{"formula": "Al₂Li₂Si₃O₁₀", "sg": "#152", "xc": "r2SCAN", "ρ_calc [g/cm^3]": 2.39, "formation energy ΔE_cp relative to the most competing phases [meV atom⁻¹]": 18, "cohesive energy of the solid [eV atom⁻¹]": 6.12, "experimental value": "Al2Li2Si3O10 (high-quartz solid solution, P6222): density 2.39 g/cm³ (single crystal)"}
{"formula": "tin triphosphide", "sg": "#166", "xc": "r2SCAN, at 300 K with vibrations", "r2SCAN volume at room temperature including vibrational effects [A^3/atom]": 21.57, "experimental value": "volume 20.65 Å³/atom (diffraction)"}
{"formula": "Th4SbTe3", "sg": "Im-3m", "xc": "r2SCAN", "magnetic moment [μB per atom]": 0.00}
{"formula": "cadmium(II) iodide", "sg": "#166", "xc": "HSE06", "computed band gap [eV]": 3.26, "experimental value": "CdI2 (phase not stated): band gap 3.1 eV (bulk)"}
{"formula": "CuSnNbS5", "sg": "P21/m", "xc": "r2SCAN+rVV10", "formation energy per atom [eV atom⁻¹]": -0.71}
{"formula": "lead tellurite", "sg": "#11", "xc": "r2SCAN+rVV10", "magnetic moment [μB per atom]": 0.00}
{"formula": "BiGaO3", "sg": "R3c", "xc": "HSE06, on the structure from r2SCAN", "ε_∞ (HSE06)": 5.25}
{"formula": "rock-salt InAs", "sg": "Fm-3m", "xc": "r2SCAN", "plasma energy ħω_p (r2SCAN) [eV]": 6.79, "r2SCAN resistivity of a square wire of width 8 nm at room temperature [micro-ohm cm]": 43.4, "electrical resistivity due to phonon scattering at 77 K, calculated with Ziman's formula and the r2SCAN functional [micro-ohm cm]": 7.27, "r2SCAN relative temperature coefficient of the electron-phonon resistivity, d(ln ρ)/dT, at room temperature [% per K]": 0.34, "Drude relaxation time at room temperature (r2SCAN) [fs]": 3.1, "maximum-to-minimum directional resistivity ratio from the r²SCAN functional": 1}
{"formula": "RaZr₄S₈ (radium zirconium sulfide)", "sg": "#160", "xc": "r2SCAN, from the Fermi surface", "direction-averaged plasma frequency [eV]": 2.65}
{"formula": "RbHClF", "sg": "#8", "xc": "r2SCAN", "formation energy per atom [eV atom⁻¹]": -1.94}
{"formula": "Ni5Zn7", "sg": "Pmmm", "xc": "r2SCAN", "magnetic moment [μB per atom]": 0.00}
{"formula": "niobium dioxide", "sg": "#14", "xc": "r2SCAN+rVV10", "ε(0)": 28.8, "experimental value": "NbO2 (low-temperature tetragonal, I41/a): static permittivity 17.5 (along c, 298 K, IR reflectance oscillator fit)"}